Computed values

When carborundum (P63/mmc) is calculated with PET-OMat-S (machine-learned potential), the relative energy vs. the P3m1 polymorph is 787.0 meV per atom. We ran GGA-PBE on TaW2Mo2 (Fmm2) (+0.75% shear deformation between [001] and [100]) and found that its nearest-neighbor distance averaged over all atoms is 2.733 angstrom, its shortest bond length from W to its first coordination sphere is 2.731 angstrom and its maximum first-shell W–neighbour separation r_max is 3.248 angstrom. We ran MACE-MPA-0 (machine-learned potential) on RbO4I (I41/a) and found that its formation energy per atom is -0.93 eV per atom. We ran PBE+U on Ba2Mn3F10 (C2/m) and found that its formation energy per atom is -3.45 eV per atom. When AgCrSeTe (R3m) is calculated with GGA-PBEsol, the average DOS within approximately ±0.2 eV of the Fermi level is 0.436 states/eV per atom, the Fermi-surface average of v_F is 3.681 10⁵ m/s, the spin polarization P close to the Fermi level is 97.12 % and the largest local spin magnetic moment μ_spin is 3.093 μB. When elemental silicon-XII is calculated with GGA-PBEsol (remark: without LO-TO splitting), the highest optical phonon frequency at Γ is 489 cm-1. In the lab, Si (diamond cubic, Fd-3m) shows a highest zone-centre phonon of 520 cm⁻¹ (single crystal, micro-Raman). We ran GGA-PBE on yttrium orthotantalate (P-4m2) (remark: doubtful: it includes the strain energy of another functional's geometry) and found that its formation energy per atom is -3.11 eV per atom. Experiment gives YTaO4 (M' monoclinic, P2/c) a formation enthalpy of -2067 kJ/mol (powder, 298 K, oxide melt solution calorimetry with literature oxide enthalpies). When NbW2CN2 (P-6m2) (+2.4% uniaxial strain along [0001]) is calculated with DFT-LDA, the lattice parameter along the a axis is 2.872 angstrom, the unit-cell edge length c is 8.674 angstrom, the ρ is 13.41 g/cm^3, the nearest-neighbor distance averaged over all atoms is 2.189 angstrom, the shortest bond length from Nb to its first coordination sphere is 2.237 angstrom and the maximum first-shell Nb–neighbour separation r_max is 2.237 angstrom. We ran GFN1-xTB (tight binding) on Al3PAs2 (Imm2) and found that its Θ_D (elastic) is 367.5 K. We ran GGA-PBE on strontium gallium tantalate (I4/m) and found that its lattice parameter along the a axis is 5.619 angstrom, its unit-cell edge length c is 8.025 angstrom, its ρ is 6.840 g/cm^3, its nearest-neighbor distance averaged over all atoms is 2.129 angstrom, its shortest bond length from O to its first coordination sphere is 1.997 angstrom and its maximum first-shell O–neighbour separation r_max is 2.015 angstrom. When Sr2GaTaO6 (I4/m) is measured, a = 5.575, c = 7.895 Å (295 K, neutron powder diffraction). We ran PET-OMAD-S (machine-learned potential) on Cd2AsH (P4/mmm) and found that its bulk modulus B_0 is 71 GPa. When parascandolaite (potassium magnesium trifluoride) (ε_biax = +1.2% in the (001) plane) is calculated with PBE0@PBE, the calculated energy gap is 9.86 eV. We ran GGA-PBE on fluorite IrO2 (Fm-3m) (remark: doubtful: the cell is unstable against strain in DFT) and found that its elastic tensor component C11 is 475.7 GPa, its elastic tensor component C12 is 185.8 GPa and its elastic tensor component C44 is -17.51 GPa. When rock-salt scandium mononitride (Fm-3m) (+1.12% shear deformation between [110] and [001]) is calculated with r²SCAN, the total energy per atom referenced to zero strain is 0.801 meV per atom and the tangential stress is 1.996 GPa. When InGa2AlO6 (R3) is calculated with GGA-PBEsol, the lattice parameter along the a axis is 5.065 angstrom, the unit-cell edge length c is 13.58 angstrom, the ρ is 6.230 g/cm^3 and the nearest-neighbor distance averaged over all atoms is 1.931 angstrom. When ScPb3B3 (R3m) is calculated with PET-OMat-S (machine-learned potential), the frequency of the lowest Γ-point optical mode (negative values denote imaginary frequencies) is 24.56 cm-1. We ran GGA-PBE on Ga7P6As (Imm2) ([100] axis strained uniaxially by +1%) and found that its conduction-band effective mass is 0.09 m₀. We ran GGA-PBE on paratellurite (tellurium(IV) oxide) and found that its lattice parameter along the a axis is 4.976 angstrom, its unit-cell edge length c is 7.628 angstrom, its ρ is 5.612 g/cm^3, its nearest-neighbor distance averaged over all atoms is 1.912 angstrom, its shortest bond length from O to its first coordination sphere is 1.912 angstrom and its maximum first-shell O–neighbour separation r_max is 1.912 angstrom. Measurements on it find a = 4.811, c = 7.613 Å (powder X-ray diffraction) and a density of 6.018 g/cm³ (paratellurite, 298 K, X-ray diffraction). We ran LDA (VWN) on Zr2TiTaSi8 (P2) and found that its average DOS within approximately ±0.4 eV of the Fermi level is 0.260 states/eV per atom. When RbAlH4 (I-4m2) is calculated with GGA-PBEsol, the elastic tensor component C33 is 14.95 GPa and the elastic tensor component C44 is 0.96 GPa. We ran GGA-PBEsol on TaReMoP3 (Amm2) and found that its atomic volume is 14.5 Å3/atom. When PbGeSi4N8 (F-43m) is calculated with GFN1-xTB (tight binding), the frequency of the lowest Γ-point optical mode (negative values denote imaginary frequencies) is 146.3 cm-1. We ran GGA-PBEsol on TiNbCo4Al2 (Pmm2) (-1% uniaxial strain along [001]) and found that its lattice parameter along the a axis is 3.666 angstrom, its unit cell dimension b is 3.854 angstrom, its unit-cell edge length c is 7.081 angstrom, its ρ is 7.144 g/cm^3, its nearest-neighbor distance averaged over all atoms is 2.465 angstrom and its shortest bond length from Ti to its first coordination sphere is 2.379 angstrom. When ZrSi2C3 (P3m1) (on the lattice of TiSi2C3) is calculated with GGA-PBE, the orientationally averaged effective hole mass (harmonic average) is 1.806 m₀.